Computed values

crystal, space group, case, measured, functional, remark, result
monoclinic Ag2CdSiSe3Te, #8, -, -, r²SCAN, -, harmonic mean of the directional hole effective masses 0.837 m_e
monoclinic Ta2SnO6, #12, -2.4% biaxial strain in the (001) plane, -, DD-RSH-CAM, -, calculated band gap E_g 3.8 eV
orthorhombic MnGa2SbO8, #65, -, -, HSE06, -, maximum spin magnetic moment on a single atom 2.664 μB
Y4SiSe3, I4/mmm, -, -, r²SCAN+SOC, -, DOS within ~0.2 eV of E_F 0.317 states/eV per atom
YAg2Ga2, I4/mmm, -, -, r²SCAN, -, atomic volume 20 Å^3/atom
cubic ZrCo7, #225, -, -, r²SCAN, -, bulk modulus 171 GPa
hexagonal MoO3, #191, -, MoO3 (Pnma): formation enthalpy -176.5 kcal/mol (291 K), GGA-PBEsol, -, formation energy per atom -1.7 eV atom⁻¹
monoclinic NiAu2Sn4, #12, -, -, r²SCAN, -, DOS within ~0.2 eV of E_F 0.369 states/eV per atom
monoclinic Hf2InTe4, #10, -, -, GGA-PBEsol, without LO-TO splitting, maximum zone-center phonon frequency (no LO-TO splitting) 187 1/cm
monoclinic BaPdRhGe2, #5, -, -, MACE-MPA-0 (machine-learned potential), -, bulk modulus 60 GPa
Zr2VCo2Cu, P-1, -, -, r²SCAN+rVV10, -, DOS within ~0.4 eV of E_F 0.994 states/eV per atom; energy relative to the C2/m ordering 0.028 meV/atom
triclinic C6H10Cl4N4Pd, #2, on the lattice of C6H10Cl4N4Ni, -, HSE06+D3, -, calculated band gap E_g 3.5 eV
alpha-Li3N, -, +1% biaxial strain in the (0001) plane, unstrained Li3N (P6/mmm): volume 11.36 Å³/atom (diffraction), AM05, -, atomic volume 11 Å^3/atom
WRu3CoSi5, P4mm, -, -, OFR2, doubtful: it includes the strain energy of another functional's geometry, formation energy per atom -0.4 eV atom⁻¹
trigonal PbGeSi, #164, on the lattice of SnGeSi, -, GGA-PBEsol, -, DOS within ~0.2 eV of E_F 0.392 states/eV per atom
monoclinic Zr3W3C5, #8, -1% biaxial strain in the (001) plane, -, PET-MAD-S 1.6 (machine-learned potential), -, atomic volume 12 Å^3/atom